Q: What does SevenNet-l3i5 (machine-learned potential) give for VTiSi (space group No. 216) (remark: without LO-TO splitting)?
A: The highest optical phonon frequency at Γ is 289 cm-1.

Q: What does MACE-MPA-0 (machine-learned potential) give for GaNbO4 (space group P21/c)?
A: The average volume per atom is 10.3 Å³/atom.
Experimentally, GaNbO4 (C2) has a volume of 12.59 Å³/atom (diffraction).

Task: estimate the GGA-PBEsol result for IrMn (space group No. 65) (remark: not the ground state).
Answer: net spin moment 1.70 μ_B/atom

Q: What does PET-OMat-S (machine-learned potential) give for InAlN2 (space group P-4m2)?
A: The elastic stiffness coefficient c44 is 108.8 GPa, the Poisson's ratio (Voigt–Reuss–Hill average) is 0.276, the empirically estimated Vickers hardness is 12.14 GPa, the vL (polycrystal) is 6.948 km/s, the isotropic aggregate VS is 3.868 km/s and the θD from the mean sound velocity is 543.7 K.

Q: What does r²SCAN give for fluorite-type LuH₂ (space group No. 225) (-0.75% (110) biaxial strain) (remark: without LO-TO splitting)?
A: The highest optical phonon frequency at Γ is 1235 cm-1.
Experimentally, unstrained LuH2 (Fm-3m) has a highest zone-centre phonon of 1200 cm⁻¹ (powder, Raman spectroscopy).

Q: What does DFT-LDA give for SnC₃Si (space group No. 160)?
A: The E_f is 0.78 eV/atom.

Task: estimate the GGA-PBE result for Co₂₂B₆Sb (space group No. 225).
Answer: lattice parameter a 10.50 Å

Q: What does GGA-PBEsol give for α-NaAlO₂ (under uniaxial strain of +1% in the [1-100] direction, other dimensions fixed)?
A: The energy relative to the unstrained structure is 0.956 meV per atom and the uniaxial tensile stress (negative in compression) is 3.188 GPa.

Q: What does r²SCAN give for WRu (space group No. 74)?
A: The average volume per atom is 14.8 Å³/atom.

Q: What does WC give for collapsed tetragonal CaFe₂As₂?
A: The near-Fermi-level density of states (DOS, window half-width ≈ 0.2 eV) is 0.520 states/eV per atom.

Task: estimate the GGA-PBEsol result for a two-dimensional structure of HfSnS₄ (+3% uniaxial strain along the shortest lattice vector).
Answer: lattice parameter a 3.721 Å, lattice parameter b 6.294 Å, nearest-neighbor distance averaged over all atoms 2.561 Å, thickness excluding van der Waals radii 2.896 Å, smallest first-neighbour distance of sulfur 2.554 Å and longest S–neighbour distance in the first coordination sphere 2.594 Å

Q: What does PET-MAD-S 1.6 (machine-learned potential) give for TaNbVN₃ (space group No. 187) (P-6m2 configuration, 0% heteroatomic pairs)?
A: The E_f is -1.32 eV/atom.

Task: estimate the HSE06@PBE result for LaYAl2O6 (space group Imm2) (+0.5% biaxial strain in the (001) plane).
Answer: computed band-gap energy 6.09 eV

Q: What does GGA-PBE give for Au₄CoIn₂Sn (space group No. 25) (keeping the Au₄AgIn₂Sn lattice)?
A: The near-Fermi-level density of states (DOS, window half-width ≈ 0.2 eV) is 0.948 states/eV per atom, the spin polarization P close to the Fermi level is -65.76 % and the maximum local spin moment is 2.034 μB.

Q: What does GGA-PBEsol give for Li2CuO2 (space group C2/c) (-1.5% uniaxial strain along [100])?
A: The near-Fermi-level density of states (DOS, window half-width ≈ 0.2 eV) is 0.684 states/eV per atom, the energy relative to the unstrained structure is 0.821 meV per atom and the uniaxial tensile stress (negative in compression) is -1.717 GPa.

Task: estimate the GGA-PBE result for alpha-Al2O3 (space group R-3c) (-3.6% biaxial strain in the (0001) plane).
Answer: average volume per atom 8.3 Å³/atom
Experimentally, unstrained Al2O3 (R-3c) has a volume of 8.49 Å³/atom (diffraction).

Task: estimate the SevenNet-l3i5 (machine-learned potential) result for VCd₂Ge (space group No. 123) (remark: without LO-TO splitting).
Answer: highest optical phonon frequency at Γ 153 cm-1

Q: What does DFT-LDA give for Pt₂Pd₂GeSi₃ (space group No. 6) (at p = 5 GPa)?
A: The computed band-gap energy is 0.00 eV.

Q: What does vdW-DF give for In₅Sn₇ (space group No. 107)?
A: The E_f is 0.12 eV/atom.

Q: What does GGA-PBEsol give for CdZnS₂ (space group No. 156) (+1% (0001) biaxial strain)?
A: The computed band-gap energy is 1.27 eV.

Task: estimate the PET-MAD-S 1.6 (machine-learned potential) result for AlB₃N₂P₂ (space group No. 38).
Answer: isotropic shear modulus μ (Hill approximation) 91.37 GPa and VRH Young's modulus 231.2 GPa

Q: What does PET-OMat-S (machine-learned potential) give for TiO₂ (space group No. 62) ([100]–[001] shear strain: +0.75%)?
A: The lowest optical phonon frequency at Γ (imaginary shown as negative) is 24.64 cm-1.

Task: estimate the HSE06@PBE result for Ge₂N₂O (space group No. 36) (-1.6% (001) biaxial strain).
Answer: computed lowest direct band-gap energy E_dir 4.645 eV

Q: What does MACE-MPA-0 (machine-learned potential) give for RhPtO₄ (space group No. 65) (uniaxial [010] strain of +1.5%)?
A: The average volume per atom is 11.3 Å³/atom.